* rhombohedral MgCaO₂(10-10) surface [R-3m], 4.6 Å thick layer: DFT (PBEsol) ionization potential 3.58 eV
* Mg4SeSTe2 [Pm]: HSEsol calculated band gap 2.61 eV
* PbGe [F-43m], (110) surface, 11.4 Å film: DFT (LDA) surface energy 0.79 J/m2
* SnSi3 [Fmm2]: DFT (r2SCAN) formation energy 0.21 eV/atom
* LaLuSi2O7 [C2], Al substituting for Si, 25% Al: DFT (PBEsol) lattice constant a 7.047 Å, lattice constant b 9.027 Å, lattice constant c 4.774 Å, mean distance from the doped site to its 4 nearest neighbours 1.763 Å, change in volume per atom 1.296 %
* monoclinic AuCuAl₂ [P2₁/m]: DFT (PBEsol) lattice constant a 6.224 Å, lattice constant b 3.152 Å, lattice constant c 6.329 Å, density 8.435 g/cm³, mean distance to the nearest neighbour 2.505 Å, β of the conventional cell 94.13 °
* orthorhombic Ni₂GeSi [Pmm2]: DFT (LDA) density of states within about 0.2 eV of the Fermi level 0.291 states/eV per atom, mean Fermi velocity 6.051 10⁵ m/s, shear modulus (Hill average) 47.74 GPa, Young's modulus (Hill average) 131.8 GPa, Poisson's ratio (Hill average) 0.381, longitudinal speed of sound in a polycrystal 5.652 km/s
* monoclinic Hf₅N₅O₂ [C2/m], neutral missing N atom (site 2 of 3), relative to the pure elements, supercell of 36 atoms: PET-MAD-S 1.6 (machine-learned potential) formation energy 4.52 eV
* rhombohedral Li₂TiMoO₆ [R3]: PET-MAD-S 1.6+D3(BJ) (machine-learned potential) shear modulus (Hill average) 59.33 GPa, Young's modulus (Hill average) 150.8 GPa, elastic constant C11 206.4 GPa, elastic constant C12 55.50 GPa, elastic constant C13 59.45 GPa, elastic constant C33 225.0 GPa
* hexagonal HfMoN₂ [P-6m2]: DFT (PBE) lattice constant a 2.958 Å, lattice constant c 5.823 Å, density 11.38 g/cm³, mean distance to the nearest neighbour 2.211 Å, shortest distance between two atoms 2.176 Å
* ScGaAl2N4 [P3m1], Si substituting for Al (site 1 of 2), 1 in 8: PET-OMat-S (machine-learned potential) substitution energy 1.04 eV
* hexagonal NbWS₂Se₂ [P-6m2], neutral Nb antisite on the W site, relative to the pure elements, supercell of 24 atoms: PET-MAD-S 1.6 (machine-learned potential) (remark: doubtful: it includes the strain energy of another functional's geometry) formation energy -1.26 eV
* tetragonal HfGeO₄(001) surface [I4₁/a], 5.2 Å thick layer: DFT (PBEsol) ionization potential 7.43 eV
* vacancy-ordered double perovskite Cs₂TeBr₆ [Fm-3m]: DFT (r2SCAN) calculated band gap 2.14 eV [expt.: optical gap 1.9 eV (powder, absorption edge)]
* ScBi₂SbTe₆, sheet: WC (remark: doubtful) ionization potential 4.98 eV
* MgZnSe2 [P3m1], (11-20) surface, 10.2 Å film: DFT (PBEsol) electron affinity 3.70 eV
* tetragonal Na₄MgTe₂Cl₂ [I4/mmm]: DFT (r2SCAN) (remark: doubtful: it includes the strain energy of another functional's geometry) formation energy -1.39 eV/atom
* rhombohedral Ba₂SrTiMoO₈ [R3m]: PET-MAD-S 1.6 (machine-learned potential) (remark: doubtful: the cell and its end members may not have kept one structure) energy of mixing from Ba3TiMoO8 and Sr3TiMoO8 in the R3m structure 13.75 meV/atom
* tetragonal CuAlCr₄S₈ [I-4m2]: DFT (PBE) lattice constant a 7.046 Å, lattice constant c 9.959 Å
* TaWSe₄, neutral missing Ta atom in a sheet, relative to the pure elements, supercell of 36 atoms: DFT (r2SCAN) formation energy 5.62 eV
* orthorhombic CoNi₂Si₆(001) surface [Immm], 11.4 Å thick layer: DFT (PBEsol) surface energy 1.57 J/m2
* triclinic Sn₂GeSiO₈ [P-1]: DFT (PBEsol) bulk modulus 213 GPa
* monoclinic SnGeO₄(010) surface [P2₁/c], 9.3 Å thick layer: SCAN (remark: doubtful: it includes the strain energy of another functional's geometry) surface energy 1.36 J/m2
* wurtzite ZnTe(11-20) surface, 8.6 Å thick layer: DFT (PBEsol) electron affinity 3.24 eV [expt.: ZnTe (zincblende, F-43m): electron affinity 3.53 eV (300 K)]